Computed values

1. 2H-silicon carbide (space group P63mc, no. 186): PBE0 computed band-gap energy 3.93 eV [experiment: band gap 3.3 eV (2H, 298 K, indirect, approximate)]
2. NaNbSe2 (space group P63/mmc, no. 194): DFT (PBEsol) computed band-gap energy 0.45 eV
3. NaLaTi2O6 (sodium lanthanum titanate) (space group P4/mmm, no. 123), uniaxially strained by -1.2% along [010]: rVV10+U computed band-gap energy 2.61 eV
4. CoPdSi4 (space group R-3m, no. 166), uniaxially strained by -1% along [0001]: DFT (r2SCAN) computed band-gap energy 0.00 eV
5. PbSnP2 (space group P3m1, no. 156): GW (G0W0@PBE) computed band-gap energy 0.81 eV
6. SnO2 (space group P3221): HSE03 computed band-gap energy 3.09 eV [experiment: SnO2 (phase not stated): band gap 3.5 eV (approximate value, undoped n-type)]
7. BiSbSeTe2, two-dimensional structure: DFT (PBE) computed band-gap energy 0.71 eV
8. Cd3Zn3P4 (space group P-43m, no. 215): DFT-LDA computed band-gap energy 0.00 eV [experiment: Zn1.5Cd1.5P2 (alloy, P42/nmc): band gap 1.06 eV (film, 300 K)]
9. SnHfS3 (space group Pnma), -3% uniaxial strain along [010], other dimensions held: HSEsol computed band-gap energy 1.31 eV
10. YSc2Ga2N5 (space group I4mm, no. 107): DFT-LDA (remark: doubtful: the gap is so narrow that the bands may be crossed or inverted) computed band-gap energy 0.04 eV
11. GeSi5N8 (space group Pm, no. 6): DFT (PBE) computed band-gap energy 3.93 eV
12. PtCu2Al (space group Cmmm, no. 65): RPBE computed band-gap energy 0.00 eV
13. GeZrO3 (space group Pnma, no. 62): DFT (PBEsol) computed band-gap energy 2.08 eV
14. ZnS (zinc sulfide) (space group P63mc, no. 186), uniaxially strained by +0.75% along [0001]: DFT (PBE) computed band-gap energy 2.44 eV [experiment: unstrained ZnS (zincblende, F-43m): band gap 3.7 eV (300 K)]
15. cubic perovskite cesium germanium iodide: GW (G0W0@PBE) computed band-gap energy 0.96 eV [experiment: CsGeI3 (R3m): band gap 1.53 eV]
16. Y2GaAlN4 (space group Cm, no. 8): DFT (PBEsol) computed band-gap energy 1.30 eV
17. K2TaNbO6 (space group P4/mmm, no. 123): HSE06@PBE computed band-gap energy 3.51 eV [experiment: KTa0.5Nb0.5O3 (alloy): band gap 3.6 eV]
18. MgZn5O6 (space group P-3m1), -2% uniaxial strain along [11-20]: PBEsol0 computed band-gap energy 3.43 eV
19. TaW (space group R-3m, no. 166): WC computed band-gap energy 0.00 eV
20. FeTeSe (space group Pmn21, no. 31), uniaxially strained by -1.5% along [010]: B3LYP computed band-gap energy 1.89 eV
21. SrTiO3 (strontium titanate) (space group Imma, no. 74): DFT (PBEsol) computed band-gap energy 1.91 eV [experiment: SrTiO3 (cubic perovskite, Pm-3m): band gap 3.2 eV]
22. OsFe3B4 (space group Pm, no. 6), +2% biaxial strain in (001), no Poisson relaxation: DFT (PBE) computed band-gap energy 0.00 eV
23. 2H-WSe2 (space group P63/mmc): GW (G0W0@PBE) computed band-gap energy 1.34 eV [experiment: band gap 1.2 eV (indirect)]
24. BaAl2ZrO6 (space group R32, no. 155): PBE0@PBE computed band-gap energy 5.65 eV